PBEsol predicts that Ta5NbN3 [Cm] has a DOS within ~0.4 eV of EF of 0.372 states/eV per atom. PBEsol gives Hf8B3NO4 [R-3m] a DOS within ~0.4 eV of EF of 0.286 states/eV per atom and a Hf2BO–Hf2NO mixing energy (R-3m endmembers as reference) of -31.89 meV per atom. LDA predicts that 1T-tantalum diselenide has a DOS within ~0.4 eV of EF of 0.476 states/eV per atom. PBE+D3(BJ) gives a neutral Cl vacancy (site 4 of 6) in Ru2Cl3Br3 [Pm] (32-atom cell) (remark: doubtful) a DOS within ~0.4 eV of EF of 0.607 states/eV per atom. BLYP predicts that ZrTi2N3 [I4/mmm] has a DOS within ~0.4 eV of EF of 0.412 states/eV per atom. PBE+D3(BJ) gives Sb at the Ti position (Sb_Ti) (site 2 of 2) in ordered Hf0.2Ti0.8Se2 [P-3m1] (1 of 12 replaced) a DOS within ~0.4 eV of EF of 0.317 states/eV per atom. PBE predicts that Au at the Ni position (Au_Ni) in Fe7Ni [Im-3m] (1 of 4 replaced) has a DOS within ~0.4 eV of EF of 0.922 states/eV per atom, a spin polarisation near the Fermi level of -28.32 %, a net μ_spin per cell of 73.33 μB and a maximum local spin moment of 2.589 μB. PBEsol gives Ta at the vanadium position (Ta_V) in TiVO4 [P-42_1m] (1 of 4 replaced) a DOS within ~0.4 eV of EF of 0.350 states/eV per atom, a spin polarisation near the Fermi level of 85.54 %, a net μ_spin per cell of 3.998 μB and a maximum local spin moment of 1.239 μB. SCAN predicts that Sb at the Ge position (Sb_Ge) in ordered Hf0.5Ti0.5Ge0.5Si1.5 [C2] (doped with 25% antimony) has a DOS within ~0.4 eV of EF of 0.299 states/eV per atom. PBE predicts that daubréelite (iron chromium sulfide) has a DOS within ~0.4 eV of EF of 0.461 states/eV per atom, a spin polarisation near the Fermi level of 88.73 % and a maximum local spin moment of 3.039 μB. Experiment gives FeCr2S4 (Fd-3m) an ordered moment of 4.2 μB (powder, for Fe, neutron diffraction). PBEsol gives a Cu substitutional (Cu_Pt) in Pt (platinum) (1 of 27 replaced) a DOS within ~0.4 eV of EF of 1.462 states/eV per atom. PBEsol gives hexagonal silver oxide a DOS within ~0.4 eV of EF of 0.573 states/eV per atom. PW91 predicts that a neutral Ge vacancy (site 1 of 2) in GeSi2C2Sn [P3m1] (48-atom cell) has a DOS within ~0.4 eV of EF of 0.100 states/eV per atom. PBEsol predicts that Ti2RuAl [P4/mmm] (remark: doubtful: the average over energy may be far from the value at the Fermi level itself, and can even change the other way) has a DOS within ~0.4 eV of EF of 0.807 states/eV per atom. PBEsol gives neutral N in an interstitial position (N_i) in CrB-type calcium monosilicide [Cmcm] (32-atom supercell) a DOS within ~0.4 eV of EF of 0.361 states/eV per atom. TPSS predicts that Sb substituting for Ir in IrS2 [Pa-3] (12.5% Sb) has a DOS within ~0.4 eV of EF of 0.584 states/eV per atom.